First-principles data

Formula  Symmetry  Case  Method  Result  measured
B₄PN₃  #215  -  GFN1-xTB (tight binding)  Hill shear modulus 240.7 GPa; Young's modulus (Voigt–Reuss–Hill average) 566.7 GPa; stiffness matrix element C11 538.3 GPa; stiffness matrix element C12 169.9 GPa; stiffness matrix element C44 287.8 GPa; Poisson's ratio (Voigt–Reuss–Hill average) 0.177  -
MgZnF₄  #65  -  GGA-PBE  Hill shear modulus 41.06 GPa; Young's modulus (Voigt–Reuss–Hill average) 107.8 GPa  -
ilmenite-type magnesium metagermanate  -  -  PET-MAD-S 1.6+D3(BJ) (machine-learned potential)  Hill shear modulus 108.5 GPa; Young's modulus (Voigt–Reuss–Hill average) 272.5 GPa; stiffness matrix element C11 381.0 GPa; stiffness matrix element C12 142.3 GPa; stiffness matrix element C13 84.03 GPa; stiffness matrix element C33 311.1 GPa  -
CuAu-ordered Ga2SbAs  P-4m2  -  r2SCAN meta-GGA  Hill shear modulus 38.60 GPa; Young's modulus (Voigt–Reuss–Hill average) 95.57 GPa; stiffness matrix element C11 117.7 GPa; stiffness matrix element C12 21.46 GPa; stiffness matrix element C13 42.47 GPa  -
TaNb3VN5  Cm  -  PET-OMat-S (machine-learned potential)  Hill shear modulus 214.8 GPa; Young's modulus (Voigt–Reuss–Hill average) 528.1 GPa; Poisson's ratio (Voigt–Reuss–Hill average) 0.229; longitudinal sound velocity v_l (polycrystalline) 8.209 km/s; v_t (polycrystal) 4.864 km/s; Debye temperature from elastic constants 729.7 K  -
CdHgZnTe₃  #44  -  PET-OMAD-S (machine-learned potential)  Hill shear modulus 15.56 GPa; Young's modulus (Voigt–Reuss–Hill average) 41.64 GPa  -
titanium orthosilicate  #216  in the GeSiO₄ lattice  MACE-MPA-0 (machine-learned potential)  Hill shear modulus 13.20 GPa; Young's modulus (Voigt–Reuss–Hill average) 38.47 GPa; stiffness matrix element C11 158.1 GPa; stiffness matrix element C12 144.3 GPa; stiffness matrix element C44 20.34 GPa; Poisson's ratio (Voigt–Reuss–Hill average) 0.457  -
LuYAl₂O₆  #164  -  MACE-MPA-0+D3(BJ) (machine-learned potential)  Hill shear modulus 86.02 GPa; Young's modulus (Voigt–Reuss–Hill average) 222.2 GPa; stiffness matrix element C11 246.0 GPa; stiffness matrix element C12 121.2 GPa; stiffness matrix element C13 148.4 GPa; stiffness matrix element C33 285.9 GPa  -
calcium nitride fluoride  #164  -  PET-MAD-S 1.6 (machine-learned potential)  Hill shear modulus 29.43 GPa; Young's modulus (Voigt–Reuss–Hill average) 77.70 GPa; stiffness matrix element C11 146.9 GPa; stiffness matrix element C12 48.50 GPa; stiffness matrix element C13 19.10 GPa; stiffness matrix element C33 180.5 GPa  -
aluminum antimonide  #216  -  GGA-PBE  Hill shear modulus 28.75 GPa; Young's modulus (Voigt–Reuss–Hill average) 72.25 GPa; stiffness matrix element C11 76.48 GPa; stiffness matrix element C12 35.94 GPa; stiffness matrix element C44 36.34 GPa  shear modulus = 32.5 GPa (isotropic average), Young's modulus = 79.4 GPa (zincblende, isotropic polycrystal average), C11 = 87.7 GPa (cubic), C12 = 44.2 GPa (300 K), C44 = 40.76 GPa
HfZrN₂  #129  -  PET-MAD-S 1.6 (machine-learned potential)  Hill shear modulus 133.0 GPa; Young's modulus (Voigt–Reuss–Hill average) 331.2 GPa; stiffness matrix element C11 384.5 GPa; stiffness matrix element C12 191.5 GPa; stiffness matrix element C13 75.87 GPa; stiffness matrix element C33 492.0 GPa  -
MnFeCoNi  #25  -  MACE-MPA-0 (machine-learned potential)  Hill shear modulus 72.13 GPa; Young's modulus (Voigt–Reuss–Hill average) 182.4 GPa  MnFeCoNi (Fm-3m): shear modulus = 77 GPa (polycrystal)
InAl₂P₃  #156  in the InAl₂As₃ lattice  PET-OMAD-S (machine-learned potential)  Hill shear modulus 35.56 GPa; Young's modulus (Voigt–Reuss–Hill average) 85.12 GPa; stiffness matrix element C11 99.22 GPa; stiffness matrix element C12 23.43 GPa; stiffness matrix element C13 16.66 GPa; stiffness matrix element C33 109.4 GPa  -
antifluorite Mg2Sn  Fm-3m  on the lattice of Mg2Pb  MACE-MPA-0 (machine-learned potential)  Hill shear modulus 17.45 GPa; Young's modulus (Voigt–Reuss–Hill average) 43.98 GPa; stiffness matrix element C11 49.81 GPa; stiffness matrix element C12 20.95 GPa; stiffness matrix element C44 19.81 GPa; Poisson's ratio (Voigt–Reuss–Hill average) 0.260  unstrained Mg2Sn (Fm-3m): shear modulus = 34.2 GPa (Voigt average from measured stiffnesses), C11 = 82 GPa, C12 = 20.8 GPa (sound velocities), C44 = 36.6 GPa (sound velocities)
HgZn₃Se₂Te₂  #25  -  GGA-PBEsol  Hill shear modulus 21.58 GPa; Young's modulus (Voigt–Reuss–Hill average) 57.10 GPa; Poisson's ratio (Voigt–Reuss–Hill average) 0.323; longitudinal sound velocity v_l (polycrystalline) 3.619 km/s; v_t (polycrystal) 1.850 km/s  -
CdHg₂Te₃  #8  -  Stillinger-Weber (force field)  Hill shear modulus 16.15 GPa; Young's modulus (Voigt–Reuss–Hill average) 42.99 GPa  -